Calculations on Nb_{Au} (next to 10 Au and 2 Sn) in zeta′-Au5Sn (1 out of 20) with r2SCAN yield a substitutional energy of 0.20 eV.
With LDA, we obtain for Sb_{Te} (site 3 of 4) in Zn2SeTe [P3m1] (1 out of 12) (remark: doubtful: it includes the strain energy of another functional's geometry) a substitutional energy of 1.32 eV.
With r²SCAN+rVV10, we obtain for the (110) surface of Ca4FeO5 [I4/m] (10.4 Å film) an average DOS within approximately ±0.2 eV of the Fermi level of 0.155 states/eV per atom and an electron spin polarization in an energy window around EF of -59.82 %.
Calculations on Ag_{Sr} in distrontium stannate [Cmce] (1 out of 8) with vdW-DF yield a computed widest DOS gap near the Fermi level EF of 1.924 eV and a computed occupied-unoccupied gap of 0.367 eV. In experiments on undoped Sr2SnO4 (Cmce), the optical gap is 4.6 eV (roughly, at an unstated temperature, by optical absorption).
With WC, we obtain for neutral V_{Si} (site 2 of 7) in Ge3Si13 [P1] (32-atom cell, Si-rich growth conditions) (remark: doubtful: it includes the strain energy of another functional's geometry) a formation enthalpy of 3.01 eV.
Calculations on PbAlO3 [Pm-3m] with HSE06 yield a computed Eg of 0.00 eV.
With PBEsol, we obtain for Ta2V2GaGe [C2/m] an average DOS within approximately ±0.4 eV of the Fermi level of 0.718 states/eV per atom, a shear modulus (VRH average) of 105.7 GPa, a Hill-averaged Young's modulus of 269.8 GPa, an alloy formation enthalpy from the Imma parent compounds TaVGa and TaVGe of -15.99 meV per atom, a νH of 0.277 and a polycrystalline longitudinal elastic wave velocity vl of 5.492 km s⁻¹.
Calculations on the NiSnSb (0001) surface [R-3m] (21.1 Å thin film) with LDA yield a WF of 4.74 eV.
With r2SCAN, we obtain for neutral Zn_{C} in V4ZnC2S [P-6m2] (cell size N_atoms = 32) an average outward displacement of the defect's nearest neighbors of 0.253 Å and a maximum host-atom displacement of 0.275 Å.
Calculations on the Ti5VRh6 (001) surface [Immm] (6.0 Å thin film) with r2SCAN yield a specific surface energy of 2.29 J/m^2.
Calculations on a (11-20) film of Mg2YAs2 (roughly 11 angstroms thick, using the ordered phase's crystallographic axes) with HISS+SOC yield a computed Eg of 0.00 eV.
With PET-OMat-S (machine-learned potential), we obtain for the Ca3Cu4Si2 (010) surface [C2/m] (6.0 Å thin film) a specific surface energy of 0.99 J/m^2.
With r²SCAN+rVV10, we obtain for I_{Te} in WMoSe3Te [P-3m1] (1 out of 8) a computed occupied-unoccupied gap of 0.000 eV.
Calculations on a sheet of Ca2SCl2 [R-3m] (N = 3 layers) with HSE06+D3 yield a conduction band minimum below the vacuum level of 2.88 eV.
With r2SCAN, we obtain for Al3In2P2Sb3 [Imm2] a directional harmonic mean hole mass ⟨1/mh*⟩⁻¹ of 0.193 mₑ and an alloy formation enthalpy from the Imm2 parent compounds In5P2Sb3 and Al5P2Sb3 of -5.338 meV per atom.
Calculations on Sr4SnSiO8 [F222] with rigid-ion Morse (force field) yield a transverse acoustic velocity vT in polycrystalline form of 2.129 km s⁻¹ and a Debye temperature from elastic constants of 276.5 K.